Computed values

Compound & Symmetry & Method & Remark & Result & experiment \\
\hline
CrTiO3 & R-3 & r²SCAN & the magnetic order is undecided & largest atomic magnetic moment 2.36 μB; magnetisation μ_0M 0.00 T & - \\
SnV4O9 & P4/n & r2SCAN+U & - & largest atomic magnetic moment 0.70 μB; magnetisation μ_0M 0.00 T; magnetic energy difference ΔE = E_other − E_FM (lowest-energy other order) -5.2 meV per magnetic atom & - \\
trigonal nickel hydroxide & P-3m1 & r2SCAN+U+rVV10 & - & largest atomic magnetic moment 1.72 μB; magnetisation μ_0M 0.00 T; magnetic energy difference ΔE = E_other − E_FM (lowest-energy other order) -1 meV per magnetic atom & ordered moment = 2 μB (beta, brucite type, powder, for Ni, neutron diffraction) \\
Fe2Co & I4/mmm & r²SCAN & - & largest atomic magnetic moment 2.94 μB; magnetisation μ_0M 2.51 T; magnitude of the spin polarisation P at the Fermi energy 14 %; magnetic energy difference ΔE = E_other − E_FM (lowest-energy other order) 279 meV per magnetic atom & Fe2Co (phase not stated): saturation magnetisation = 2.43 T (298 K, saturation induction, approximate composition) \\